Computed values

formula  symmetry  case  method  remark  enthalpy of formation [eV/atom]  measured
HfTiCN  No. 123  -  PET-MAD-S 1.6 (machine-learned potential)  -  -1.52  -
spinel ZnY<sub>2</sub>Se<sub>4</sub>  -  -  PET-OMAD-S (machine-learned potential)  -  -1.50  -
petedunnite (ZnCaSi<sub>2</sub>O<sub>6</sub>)  No. 15  -  PBEsol  -  -2.71  -
Ti<sub>2</sub>SrBaO<sub>6</sub>  No. 160  -  r2SCAN  -  -3.43  -
Lu<sub>2</sub>PBi  No. 166  -  MACE-MPA-0 (machine-learned potential)  -  -1.14  -
alpha-quartz SiO<sub>2</sub>  No. 152  -  PBEsol  -  -2.85  formation enthalpy -910.9 kJ/mol (298 K, Kubaschewski thermochemical tables)
In6Se5S  Cm  sheet, 1 layer  r²SCAN+D3(BJ)  -  -0.62  -
NiHfSi  No. 216  -  PBE  doubtful: it includes the strain energy of another functional's geometry  -0.80  -
Cd2TiSnO6  R3  -  PBEsol  -  -1.89  -
Ru5Pt3  C2  -  MACE-MPA-0 (machine-learned potential)  -  0.03  -
AgLa<sub>3</sub>GeS<sub>7</sub>  No. 173  -  r2SCAN  -  -1.78  -
In2Ga2AlSb5  R3m  -  r2SCAN  -  -0.22  -
TiAgGe  No. 189  -  PET-OMat-S (machine-learned potential)  -  -0.21  -
hexagonal GaTe  No. 194  sheet, layer number N = 1  PBE+D3  -  -0.31  -
VTaF  No. 8  -  PBEsol  doubtful: it includes the strain energy of another functional's geometry  -0.92  -
Hg<sub>6</sub>ZnMgSeSTe<sub>6</sub>  No. 160  -  PBEsol  -  -0.26  -
MoTi<sub>2</sub>Hf<sub>3</sub>N<sub>6</sub>  No. 189  -  rSCAN  doubtful: it includes the strain energy of another functional's geometry  -1.64  -
InGaB2N4  Pm  -  LDA  doubtful: it includes the strain energy of another functional's geometry  -0.52  -
C<sub>5</sub>Si<sub>3</sub>  No. 156  -  PBE  -  0.22  -
pentlandite Co<sub>8</sub>FeS<sub>8</sub>  -  -  r2SCAN  doubtful: it includes the strain energy of another functional's geometry  -0.43  -
InScN<sub>2</sub>  No. 59  -  PBE  doubtful: it includes the strain energy of another functional's geometry  -0.74  -
Nb<sub>4</sub>C<sub>3</sub>N<sub>2</sub>  No. 12  -  PET-OMat-S (machine-learned potential)  -  -0.43  -
InZr<sub>2</sub>N<sub>3</sub>  No. 71  -  MACE-MPA-0 (machine-learned potential)  -  -0.95  -
ZrSnSeS3  -  sheet  PET-MAD-S 1.6 (machine-learned potential)  -  -1.07  -